At the rVV10 level, monoclinic Sb₆S₄Te₅ (space group C2/m, no. 12) shows a calculated smallest direct gap of 0.338 eV. According to GGA-PBEsol, the (112̄0) CaAl2Si2-type BaMg₂As₂ surface (13.4 Å film) has a calculated smallest direct gap of 1.260 eV. According to HSE12s, the (010) monoclinic PbCd₂SeTe₂ surface (space group Cm, no. 8) (11.3 Å film) has a calculated smallest direct gap of 2.007 eV. At the evGW0@r2SCAN level, the (100) orthorhombic CaMgGe surface (space group Pnma, no. 62) (11.1 Å film) shows a calculated smallest direct gap of 0.589 eV. According to r2SCAN+D3(BJ), a sheet of BiSbSe2Te (space group P21/m) (2 layers) has a calculated smallest direct gap of 0.882 eV. As measured, bulk BiSbSe2Te (tetradymite solid solution, R-3m) has a band gap of 0.3 eV (77 K, scanning tunneling spectroscopy). At the DFT-LDA level, the (111) vacancy-ordered double perovskite Cs₂SnBr₆ surface (space group Fm3̄m, no. 225) (18.7 Å film) shows a calculated smallest direct gap of 1.370 eV. At the GGA-PBEsol level, the (101̄0) trigonal MgZn₅Se₄Te₂ surface (space group P31m, no. 157) (12.4 Å film) shows a calculated smallest direct gap of 1.923 eV. At the HSE06+D3 level, monoclinic HfS₂Cl₂ (space group C2/m, no. 12) shows a calculated smallest direct gap of 2.643 eV. According to vdW-DF-cx, the (010) surface of Rb4Au2O (space group C2/m) (8.7 Å film) has a calculated smallest direct gap of 1.154 eV. According to HSE06 hybrid DFT, the (101) tetragonal RbCaCl₃ surface (space group P4/mbm, no. 127) (8.7 Å film) has a calculated smallest direct gap of 6.089 eV. At the HSE06 hybrid DFT level, the (100) tetragonal Cs₂VOF₅ surface (space group I4mm, no. 107) (6.2 Å film) shows a calculated smallest direct gap of 4.983 eV. At the HSE06 hybrid DFT level, the (010) monoclinic AgGaTe₂ surface (space group P2₁/c, no. 14) (8.2 Å film) shows a calculated smallest direct gap of 2.018 eV. Experiment gives bulk AgGaTe2 (chalcopyrite, I-42d) a band gap of 1.35 eV.